Calculated properties

crystal; symmetry; system; method; atomic volume [Å^3/atom]; measured
Ni3CaSr2Si6; C2/m, monoclinic; -; LDA; 17.5; -
In2AlPSb2; Imm2; -; HSE06; 29.6; -
AlB2-type CaSi2; P6/mmm; at 10 GPa; BLYP; 18.6; CaSi2 (P-3m1) at ambient pressure: volume = 22.25 Å³/atom (diffraction)
Mo2Nb2CN2; Imm2, orthorhombic; -; HSE03; 11.3; -
HgNaRb2F6; Fm-3m, cubic; -; r2SCAN; 16.9; -
Sn5Ge2Si3; R3m; at 3 GPa; HSE06; 26.6; -
SnSi6C; P3m1; at 5 GPa; mBEEF; 18.1; -
CdKI2Br; P4/mmm, tetragonal; -; HSE06; 39.0; -
AuInAg2; P4mm; -; HSE06; 19.0; -
NiLaN2; P4/mmm, tetragonal; -; PBEsol; 12.7; -
GaCdInF6; P312, trigonal; +2.4% biaxial strain parallel to (0001); PBEsol; 17.1; -
Y2CdO4; Cmcm, orthorhombic; -; r2SCAN+D3(BJ); 13.8; -